Calculated properties

1. lanthanum nickel zinc oxide La2NiZnO6 (R-3, rhombohedral), uniaxial strain ε = +3% along [0001]: PBEsol (remark: doubtful) static dielectric constant κ 33.6
2. SrHfO3 (Imma): PBEsol static dielectric constant κ 32.2 [measured: SrHfO3 (Pnma): static permittivity = 19 (approximate value)]
3. rutile-type ZrO2: PBEsol static dielectric constant κ 35.5 [measured: ZrO2 (phase not stated): static permittivity = 25 (gate dielectric)]
4. α-Li3N, +1.5% isotropic strain within the (10-10) plane: PBEsol (remark: doubtful) static dielectric constant κ 11.0 [measured: unstrained Li3N (P6/mmm): static permittivity = 10.5 (in the basal plane, infrared reflectivity)]
5. calcium zinc oxide CaZnO2 (R3m, rhombohedral): PBEsol static dielectric constant κ 10.1
6. Al2PAs (P-4m2), +2% uniaxial strain along [110], other dimensions held: PBEsol (remark: doubtful) static dielectric constant κ 11.2
7. TiSiO4 (Cmmm, orthorhombic), same cell size and shape as GeSiO4: PBEsol (remark: doubtful) static dielectric constant κ 39.2 [measured: Ti0.5Si0.5O2 (alloy): static permittivity = 23 (sol-gel film calcined at 600 C, 0.5 kHz to 13 MHz, approximate)]
8. gallium aluminum nitride Ga3AlN4 (P3m1, trigonal), uniaxial strain ε = -1% along [0001]: PBE static dielectric constant κ 10.2
9. barium lead zirconium oxide BaPbZr2O6 (Pmm2, orthorhombic), -2% isotropic strain within the (001) plane: PBEsol static dielectric constant κ 48.7
10. Al3SbAs2 (P3m1, trigonal): PBE (remark: doubtful) static dielectric constant κ 12.7
11. 3R-ScAgO2: PBEsol static dielectric constant κ 13.3
12. rhombohedral BaTiO3: PBE static dielectric constant κ 31.5 [measured: static permittivity = 500 (trigonal perovskite, 173 to 203 K, approximate, below 100 MHz)]
13. rutile GeO2 (P42/mnm, tetragonal), uniaxial strain ε = -0.8% along [100]: PBEsol static dielectric constant κ 13.8 [measured: unstrained GeO2 (P42/mnm): static permittivity = 14.5 (single crystal, in the basal plane, infrared reflectance)]
14. GaAl4P4As (R3m), at 6 GPa: r²SCAN static dielectric constant κ 9.7
15. 3C-SiC (F-43m, cubic), +1.5% isotropic strain within the (110) plane: PBE static dielectric constant κ 10.4 [measured: unstrained SiC (cubic, F-43m): static permittivity = 9.72 (298 K, infrared)]
16. zinc-blende ZnS (F-43m), at 3 GPa: PBEsol static dielectric constant κ 8.6 [measured: ZnS (sphalerite, F-43m) at ambient pressure: static permittivity = 7.9 (above 1 MHz)]